First-principles data

- chalcopyrite MgSiSb2: DFT-PBE average volume per atom 31 Å³ per atom
- cesium lead iodide (Pm-3m): MACE-MPA-0 (machine-learned potential) average volume per atom 53 Å³ per atom; vs observed: CsPbI3 (Pnma): volume 44.39 Å³/atom (293 K, diffraction)
- Co2IrTi (P4/mmm), -1% isotropic strain within the (110) plane: MACE-MPA-0 (machine-learned potential) average volume per atom 13 Å³ per atom
- AlFeBi2O6 (P4/mmm): DFT-PBE average volume per atom 11 Å³ per atom
- Hg3Cd3S5Se (P3m1), -1% isotropic strain within the (0001) plane: PET-OMAD-S (machine-learned potential) average volume per atom 25 Å³ per atom
- Ti2CaSrO6 (I4mm): SevenNet-0 (machine-learned potential) average volume per atom 12 Å³ per atom
- rock-salt cesium hydride (Fm-3m): PET-OMAD-S (machine-learned potential) average volume per atom 31 Å³ per atom; vs observed: volume 32.40 Å³/atom (diffraction)
- cubic CsPbF3 (Pm-3m), +1% biaxial strain in the (001) plane: MACE-MPA-0 (machine-learned potential) average volume per atom 24 Å³ per atom; vs observed: unstrained CsPbF3 (Pm-3m): volume 21.77 Å³/atom (diffraction)
- AgNiSe2S2 (P2/m): DFT-PBEsol average volume per atom 18 Å³ per atom
- PbMgSSe (R3m), -1.6% isotropic strain within the (11-20) plane: PET-OMAD-S (machine-learned potential) average volume per atom 22 Å³ per atom
- PbLi4Se2I2 (P4/mmm): PET-MAD-S 1.6 (machine-learned potential) average volume per atom 28 Å³ per atom
- Ga6AlSb7 (R3m), +1.6% uniaxial strain along [0001]: DFT-PBE average volume per atom 30 Å³ per atom
- Mg3PAs (Pmm2): DFT-PBEsol average volume per atom 23 Å³ per atom
- germanium (P63/mmc): WC average volume per atom 19 Å³ per atom; vs observed: Ge (Fd-3m): volume 22.64 Å³/atom (298 K, diffraction)
- Ge3Si5 (Cm), -1.5% strain applied along the [100] axis: DFT-PBEsol average volume per atom 21 Å³ per atom
- SnW2NbSi5 (Cm): rev-vdW-DF2 average volume per atom 15 Å³ per atom